With vdW-DF-C09, we obtain for S4SnZr (space group P3m1, trigonal) (2 + 2 superlattice) an atomic volume of 22.1 A^3/atom.
Calculations on AgBr2Cl4Fr2Sc (space group I4/mmm, tetragonal) with optB86b-vdW yield a calculated minimum direct energy gap of 2.991 eV.
With PET-OMat-S (machine-learned potential), we obtain for Al3CuSm6Zn2 (space group Cmmm, orthorhombic) an isotropic shear modulus μ (Hill approximation) of 23.76 GPa, a polycrystalline Young's modulus (Hill) of 62.45 GPa, a Γ-point frequency of the computational cell's topmost phonon branch of 238.8 1/cm, a mixing enthalpy with respect to P4/mmm Sm2ZnAl and P4/mmm Sm2CuAl of 3.588 meV per atom, a Poisson's ratio (Voigt–Reuss–Hill average) of 0.314 and a longitudinal acoustic velocity (polycrystalline average) of 3.609 km/s.
Calculations on GaNbO4 (space group Pnc2) with HSE06 yield a calculated band gap of 4.71 eV.
Calculations on BaNbO6SrTi (space group F-43m, cubic) with OFR2 yield a calculated band gap of 0.00 eV.
With GFN1-xTB (tight binding), we obtain for silicon carbide (SiC) (space group P3m1, trigonal) (+3% biaxial strain in the (11-20) plane) an atomic volume of 11.8 A^3/atom. In the lab, unstrained SiC (R3m) shows a volume of 10.35 Å³/atom (diffraction).
With MACE-MPA-0 (machine-learned potential), we obtain for Mg3Cd3S4Te2 (space group P3m1) a formation enthalpy of -0.84 eV atom⁻¹.
With Stillinger-Weber (force field), we obtain for Cd3ZnS4 (space group R3m) an atomic volume of 23.4 A^3/atom.